First-principles data

Calculations on SeZn with GW (G0W0@PBEsol) yield a calculated VBM–CBM gap of 2.33 eV. As measured, it has a band gap of 2.6 eV (0 K). With PBE0@PBE, we obtain for Al2PSb in P-4m2 (at 1 GPa) a calculated VBM–CBM gap of 1.81 eV. Calculations on hexagonal B2Hf (-0.8% uniaxial strain along [0001]) with r²SCAN yield a calculated VBM–CBM gap of 0.00 eV. Measurements on unstrained B2Hf (P6/mmm) find a band gap of 0 eV (a metal, no gap). With HSE06@PBE, we obtain for zinc-blende SZn (-1.5% uniaxial strain along [111]) a calculated VBM–CBM gap of 3.37 eV. When unstrained SZn (sphalerite, F-43m) is measured, the band gap is 3.67 eV. Calculations on I4K2Mg in No. 139 with HSE06@PBE yield a calculated VBM–CBM gap of 3.43 eV. Calculations on rock-salt CNb in No. 225 with PW91 yield a calculated VBM–CBM gap of 0.00 eV. Experiment gives it a band gap of 0 eV (a metal, no gap). Calculations on cubic BAs in F-43m with SCAN yield a calculated VBM–CBM gap of 1.42 eV. Experiment gives it a band gap of 1.82 eV (zincblende). Calculations on 2H-MoSSe in P63mc (+2% biaxial strain in the (0001) plane, other dimensions held) with rev-vdW-DF2 yield a calculated VBM–CBM gap of 0.72 eV. As measured, MoSSe (P3m1) has an optical gap of 1.68 eV (film, 1 layer, photoluminescence). With HSE06@PBE, we obtain for BeS2Zn in No. 156 a calculated VBM–CBM gap of 4.22 eV. Calculations on HfNb2C in P63/mmc with GGA-PBEsol yield a calculated VBM–CBM gap of 0.00 eV. With HSE06@PBE, we obtain for zinc-blende CdSe in No. 216 a calculated VBM–CBM gap of 1.40 eV. In the lab, it shows a band gap of 1.7 eV (zincblende, 300 K). With PBE+D3(BJ), we obtain for AlAs (-0.75% biaxial strain in the (001) plane) a calculated VBM–CBM gap of 1.38 eV. In the lab, unstrained AlAs (F-43m) shows a band gap of 2.2 eV (298 K). Calculations on 2H-CuScO2 in P63/mmc with HSE yield a calculated VBM–CBM gap of 3.69 eV. Experimentally, CuScO2 (phase not stated) has an optical gap of 3.3 eV. Calculations on AlBN2 in No. 115 with GW (G0W0@PBE) yield a calculated VBM–CBM gap of 4.58 eV. Calculations on BeS3Zn2 in No. 156 with LDA yield a calculated VBM–CBM gap of 2.71 eV. Calculations on CdGaInTe4 in No. 82 with HSE06@PBE yield a calculated VBM–CBM gap of 1.62 eV. With LDA, we obtain for PbS4Sc3 in No. 221 a calculated VBM–CBM gap of 0.00 eV. With HSE06@PBE, we obtain for B3 BeTe a calculated VBM–CBM gap of 2.58 eV. Experimentally, BeTe (F-43m) has a band gap of 2.8 eV. With GGA-PBEsol, we obtain for rutile F2Zn (+3% biaxial strain in the (001) plane) a calculated VBM–CBM gap of 3.41 eV. Measurements on unstrained F2Zn (P42/mnm) find a band gap of 7.0 eV. Calculations on beta-CSi with rSCAN yield a calculated VBM–CBM gap of 1.74 eV. As measured, it has a band gap of 2.3 eV (β, sphalerite, 298 K). Calculations on ringwoodite (Mg2O4Si) (+1.6% biaxial strain in the (001) plane, other dimensions held) with HSE06@PBE yield a calculated VBM–CBM gap of 6.59 eV. As measured, unstrained Mg2O4Si (forsterite, Pnma) has a band gap of 8.8 eV. Calculations on Ir with BLYP yield a calculated VBM–CBM gap of 0.00 eV. Measurements on Ir (Fm-3m) find a band gap of 0 eV (a metal, no gap). With optB88-vdW, we obtain for CsCl-type AlRu a calculated VBM–CBM gap of 0.00 eV. As measured, AlRu (Pm-3m) has a band gap of 0 eV (metallic, no gap). Calculations on AlSb (+4.5% biaxial strain in the (001) plane) with GW (G0W0@LDA) yield a calculated VBM–CBM gap of 0.91 eV. Experiment gives unstrained AlSb (F-43m) a band gap of 1.6 eV (300 K).